Na2ZnTiTe4 (I-4) by PET-OMat-S (machine-learned potential) (remark: without LO-TO splitting) => highest phonon wavenumber at q = 0 (without LO–TO splitting) 272 cm⁻¹
Sr2MgAl7 (P-4m2) by r2SCAN (remark: without LO-TO splitting) => highest phonon wavenumber at q = 0 (without LO–TO splitting) 367 cm⁻¹
Nb3Ag (Pm-3n) by optB88-vdW (remark: without LO-TO splitting) => highest phonon wavenumber at q = 0 (without LO–TO splitting) 214 cm⁻¹
Zr4TaC5 (I4/m) by PET-OMat-S (machine-learned potential) (remark: without LO-TO splitting) => highest phonon wavenumber at q = 0 (without LO–TO splitting) 597 cm⁻¹
3R-copper indium oxide, -1% strain applied along the [1-100] axis by PBEsol (remark: without LO-TO splitting) => highest phonon wavenumber at q = 0 (without LO–TO splitting) 657 cm⁻¹; vs observed: unstrained CuInO2 (3-layer polytype, R-3m): highest zone-centre phonon 678 cm⁻¹ (powder, Raman)
ordered Cs0.5Li0.5O (C2/c) by SevenNet-l3i5 (machine-learned potential) (remark: doubtful: it relaxed to a cell whose proportions differ from the given one's by over 8%; without LO-TO splitting) => highest phonon wavenumber at q = 0 (without LO–TO splitting) 813 cm⁻¹
AlMnPd6 (P4/mmm) by PBEsol (remark: without LO-TO splitting) => highest phonon wavenumber at q = 0 (without LO–TO splitting) 241 cm⁻¹
CoAgNi6 (P2/m) by EAM (force field) (remark: without LO-TO splitting) => highest phonon wavenumber at q = 0 (without LO–TO splitting) 308 cm⁻¹
ordered Hf0.5Zr0.5OSe (Pmm2) by PBEsol (remark: without LO-TO splitting) => highest phonon wavenumber at q = 0 (without LO–TO splitting) 474 cm⁻¹
thiourea (CH4N2S) (Pnma) by LDA (remark: without LO-TO splitting) => highest phonon wavenumber at q = 0 (without LO–TO splitting) 3319 cm⁻¹; vs observed: highest zone-centre phonon 3377 cm⁻¹ (powder, FTIR transmission)
SrPbPCl (Pmm2) by rVV10 (remark: without LO-TO splitting) => highest phonon wavenumber at q = 0 (without LO–TO splitting) 265 cm⁻¹
MnTl12 (Im-3) by SevenNet-l3i5 (machine-learned potential) (remark: without LO-TO splitting) => highest phonon wavenumber at q = 0 (without LO–TO splitting) 56 cm⁻¹
Mg4Pd3Au (R-3m) by PET-MAD-S 1.6 (machine-learned potential) (remark: without LO-TO splitting) => highest phonon wavenumber at q = 0 (without LO–TO splitting) 284 cm⁻¹
CH2ClI (Pna21) by r2SCAN+D3(BJ) (remark: without LO-TO splitting) => highest phonon wavenumber at q = 0 (without LO–TO splitting) 3208 cm⁻¹
Sn2Hg3Se2Te3 (C2/m) by PET-OMAD-S (machine-learned potential) (remark: without LO-TO splitting) => highest phonon wavenumber at q = 0 (without LO–TO splitting) 126 cm⁻¹
ordered Ga0.4Al0.6N (C2/m) by SevenNet-l3i5 (machine-learned potential) (remark: without LO-TO splitting) => highest phonon wavenumber at q = 0 (without LO–TO splitting) 650 cm⁻¹
RbSbTe2 (R3m) by PBEsol (remark: without LO-TO splitting) => highest phonon wavenumber at q = 0 (without LO–TO splitting) 154 cm⁻¹
Pb3STe2 (P3m1) by MACE-MPA-0 (machine-learned potential) (remark: without LO-TO splitting) => highest phonon wavenumber at q = 0 (without LO–TO splitting) 232 cm⁻¹
BaLuCuAlO5 (P4mm) by MACE-MPA-0 (machine-learned potential) (remark: without LO-TO splitting) => highest phonon wavenumber at q = 0 (without LO–TO splitting) 722 cm⁻¹
Y2Sn3 (Cmcm) by PBEsol (remark: without LO-TO splitting) => highest phonon wavenumber at q = 0 (without LO–TO splitting) 200 cm⁻¹
Zr3MoCo2Cu2 (P4mm) by SevenNet-l3i5 (machine-learned potential) (remark: doubtful: it relaxed to a cell whose proportions differ from the given one's by over 8%; without LO-TO splitting) => highest phonon wavenumber at q = 0 (without LO–TO splitting) 248 cm⁻¹
Cu9In4 (P-43m), at 7.5 GPa by PBEsol (remark: without LO-TO splitting) => highest phonon wavenumber at q = 0 (without LO–TO splitting) 260 cm⁻¹
Cs2RbIrO6 (Fm-3m) by MACE-MPA-0 (machine-learned potential) (remark: without LO-TO splitting) => highest phonon wavenumber at q = 0 (without LO–TO splitting) 749 cm⁻¹
HfFe5 (F-43m) by r2SCAN (remark: without LO-TO splitting) => highest phonon wavenumber at q = 0 (without LO–TO splitting) 409 cm⁻¹
PbCuO2 (Cmmm) by vdW-DF-cx (remark: without LO-TO splitting) => highest phonon wavenumber at q = 0 (without LO–TO splitting) 486 cm⁻¹
Mn2CoN (P-6m2) by SevenNet-0 (machine-learned potential) (remark: without LO-TO splitting) => highest phonon wavenumber at q = 0 (without LO–TO splitting) 608 cm⁻¹
TiCoNiCu (Pmmm) by EAM (force field) (remark: doubtful: it relaxed to a cell whose proportions differ from the given one's by over 8%; without LO-TO splitting) => highest phonon wavenumber at q = 0 (without LO–TO splitting) 323 cm⁻¹
Co2PdNi2 (C2/m) by EAM (force field) (remark: without LO-TO splitting) => highest phonon wavenumber at q = 0 (without LO–TO splitting) 279 cm⁻¹
Ba2NiAl (R3m) by MACE-MPA-0 (machine-learned potential) (remark: without LO-TO splitting) => highest phonon wavenumber at q = 0 (without LO–TO splitting) 214 cm⁻¹
NiTi2Ge2 (C2/m) by SevenNet-l3i5 (machine-learned potential) (remark: without LO-TO splitting) => highest phonon wavenumber at q = 0 (without LO–TO splitting) 298 cm⁻¹
TaTiW2 (Fm-3m) by PET-MAD-S 1.6 (machine-learned potential) (remark: without LO-TO splitting) => highest phonon wavenumber at q = 0 (without LO–TO splitting) 240 cm⁻¹
YLuPt2In4 (Amm2) by MACE-MPA-0 (machine-learned potential) (remark: without LO-TO splitting) => highest phonon wavenumber at q = 0 (without LO–TO splitting) 154 cm⁻¹